When the Ba-Ca-Hg-Bi compound BaCaHg2Bi4 in Imma, No. 74 is calculated with r²SCAN, the volume per atom is 31.3 Å3/atom.
When BaC2 in C2/c is calculated with DFT-LDA, the volume per atom is 22.0 Å3/atom.
We ran HSE on MgHf3Ir2NiIn2 in Amm2, No. 38 and found that its volume per atom is 17.9 Å3/atom.
When C32H30O8S2 in P-1, No. 2 (at p = 2 GPa) is calculated with rVV10, the volume per atom is 8.6 Å3/atom. In experiments on C32H30O8S2 (P-1) at ambient pressure, the volume is 9.78 Å³/atom (100 K, diffraction).
We ran HSE on the Ta-Mo-W-Ni compound Ta6MoW4Ni in Imm2, No. 44 and found that its volume per atom is 16.4 Å3/atom.
When the Cr-Co-Ga compound CrCo4Ga3 in P4/mmm, No. 123 (at p = 16 GPa) is calculated with r²SCAN, the volume per atom is 10.8 Å3/atom.
We ran HSE on AgCuAlInTe4 in I-4, No. 82 and found that its volume per atom is 30.7 Å3/atom.
When Nb5Pb in Cmmm (+1% biaxial strain in the (010) plane) is calculated with MACE-MPA-0 (machine-learned potential), the volume per atom is 19.2 Å3/atom.
We ran r²SCAN+D3(BJ) on V2Zr2Se7Te in Pm and found that its volume per atom is 23.5 Å3/atom.
When the Cr-Al compound CrAl in Fd-3m, No. 227 ((110)-plane biaxial strain: +3%) is calculated with r²SCAN, the volume per atom is 14.5 Å3/atom.
We ran mBEEF on Mg3HgTeSe3 in R3m, No. 160 and found that its volume per atom is 28.6 Å3/atom.
When CS14 in R-3m is calculated with PET-OMAD-S+D3(BJ) (machine-learned potential), the volume per atom is 22.6 Å3/atom. Measurements on it find a volume of 25.30 Å³/atom (diffraction).
We ran SevenNet-l3i5 (machine-learned potential) on the V-Sn compound VSn2 in I4/mcm, No. 140 and found that its volume per atom is 20.6 Å3/atom. Experimentally, VSn2 (Fddd) has a volume of 20.24 Å³/atom (diffraction).
We ran GGA-PBEsol on the Cr-Mn compound Cr3Mn in Cmcm, No. 63 and found that its volume per atom is 10.9 Å3/atom.
We ran r²SCAN on lithium yttrium arsenide (Li3YAs2) in P-3m1, No. 164 and found that its volume per atom is 17.5 Å3/atom.
When Ga2Al2NAs3 in P-4m2, No. 115 ((001)-plane biaxial strain: +2.25%) is calculated with GFN1-xTB (tight binding), the volume per atom is 20.1 Å3/atom.